optB86b-vdW run on YAlIn2N4 (P-42m) finished: harmonic average of the effective mass of holes over crystal directions = 1.111 mₑ
PBEsol run on WRu3 (I4/mmm) (remark: without LO-TO splitting) finished: ω_max(Γ) = 206 cm^-1
r2SCAN run on BaEuIr2Ge6 (Amm2) finished: net spin moment = 0.68 μB/atom
PBEsol run on Ga2BAlN3Sb (Pm), on the lattice of Ga2BAlN3As finished: min. optical phonon freq. at Γ (imag. as negative) = -101.1 cm^-1
r²SCAN+D3(BJ) run on ZrTiTe4 (P2/m), +1.2% equibiaxial strain in (100) finished: lattice parameter along the a axis = 6.562 angstrom, b = 3.933 angstrom, c-axis lattice parameter = 6.818 angstrom, theoretical density = 6.130 g cm⁻³, average nearest-neighbor distance = 2.813 angstrom, shortest bond length from Te to its first coordination sphere = 2.795 angstrom; vs experiment: ZrTiTe4 (P2/m): c = 6.55 Å (X-ray diffraction, on the paper's own axes)
r2SCAN run on RbF2 (I4/mmm), +1% strain applied along the [100] axis finished: DOS within ~0.2 eV of EF = 1.402 states/eV per atom, mean Fermi speed = 1.193 10⁵ m/s, strain-induced change in total energy = 0.124 meV atom⁻¹, uniaxial stress (tension positive) = 0.271 GPa
r²SCAN+rVV10 run on ScSnSbTe4 (R3m), +1% uniaxial strain along [0001] finished: atomic volume = 31.6 Å³/atom
LDA run on CsCl-type cesium iodide (Pm-3m), at a pressure of 1 GPa finished: atomic volume = 40.7 Å³/atom; vs experiment: CsI (Pm-3m) at ambient pressure: volume 47.62 Å³/atom (diffraction)
PBEsol run on In8SnPb (C2/m) (remark: without LO-TO splitting) finished: ω_max(Γ) = 113 cm^-1
HSE06 run on Pb3ZnSeTe3 (Cm) finished: atomic volume = 33.3 Å³/atom
r2SCAN run on SnGe4 (R3m), +0.8% strain applied along the [0001] axis (remark: without LO-TO splitting) finished: ω_max(Γ) = 278 cm^-1
mBEEF run on Cd2Cu2SiGe (P-6m2) finished: DOS within ~0.2 eV of EF = 0.405 states/eV per atom
PBEsol run on CdHg3S3Te (Pmn21) finished: formation energy = -0.27 eV/atom
HSE06 run on CoRu7 (Fm-3m) finished: DOS within ~0.2 eV of EF = 0.785 states/eV per atom, polycrystalline shear modulus in the Voigt-Reuss-Hill approximation = 225.5 GPa, Young's modulus E in the Hill approximation = 555.7 GPa, elastic modulus C11 = 574.4 GPa, elastic modulus C12 = 231.2 GPa, elastic modulus C44 = 270.8 GPa
PET-OMat-S (machine-learned potential) run on LiAgAl2 (P4/mmm) (remark: doubtful: the cell is unstable against strain in DFT) finished: elastic modulus C11 = 50.62 GPa, elastic modulus C12 = 73.03 GPa, elastic modulus C13 = 54.98 GPa, elastic modulus C33 = 106.7 GPa, elastic modulus C44 = 49.15 GPa
HSE06 run on Zr3ON (R-3) finished: calculated energy gap = 0.00 eV
HSE06 run on Ba2AuO4 (I4/mmm) finished: DOS within ~0.2 eV of EF = 0.051 states/eV per atom
r2SCAN run on Rb2LaScS4 (P2/m) finished: calculated direct band gap = 2.383 eV
HSE06 run on Li6TeO6 (R-3) finished: calculated energy gap = 5.41 eV
HSE06 run on zirconium dioxide (Pnma) finished: calculated direct band gap = 5.822 eV; vs experiment: ZrO2 (monoclinic, P21/c): smallest direct gap 5.3 eV (electron energy loss spectroscopy)
r²SCAN+rVV10 run on orthorhombic tridymite (silica) (C2221), +1% equibiaxial strain in (001) finished: atomic volume = 14.6 Å³/atom; vs experiment: unstrained SiO2 (C2221): volume 15.08 Å³/atom (diffraction)
HSE06 run on LiRhF4 (Cmmm), +1.2% strain applied along the [010] axis finished: lattice parameter along the a axis = 6.451 angstrom, b = 7.128 angstrom, c-axis lattice parameter = 3.035 angstrom, theoretical density = 4.422 g cm⁻³, average nearest-neighbor distance = 1.970 angstrom, shortest bond length from F to its first coordination sphere = 1.955 angstrom
r2SCAN run on NaAlNH (P63mc) finished: calculated direct band gap = 4.106 eV
PBEsol run on Cr2In (I4/mmm) finished: formation energy = 0.27 eV/atom
HSE06 run on Zn3GaN4 (P-43m) finished: atomic volume = 11.8 Å³/atom
GW (G0W0@r²SCAN) run on cubic calcium fluoride finished: calculated energy gap = 10.82 eV; vs experiment: band gap 12.1 eV
HSE06 run on NiAl2 (P21/m) finished: calculated energy gap = 0.00 eV
LDA run on Cd2Hg2STe3 (P3m1) finished: polycrystalline shear modulus in the Voigt-Reuss-Hill approximation = 13.75 GPa, Young's modulus E in the Hill approximation = 37.67 GPa, elastic modulus C11 = 66.50 GPa, elastic modulus C12 = 41.15 GPa, elastic modulus C13 = 33.90 GPa, elastic modulus C33 = 81.83 GPa
PET-OMAD-S (machine-learned potential) run on Y2CuIn (P4/mmm) finished: min. optical phonon freq. at Γ (imag. as negative) = 96.75 cm^-1
r²SCANh run on BiSbSSe2 (C2/m) finished: calculated energy gap = 0.57 eV
optB88-vdW run on KIrSe2 (P-3m1) finished: bulk elastic modulus = 59 GPa
HISS run on PdNiSn (P4/nmm) finished: atomic volume = 15.6 Å³/atom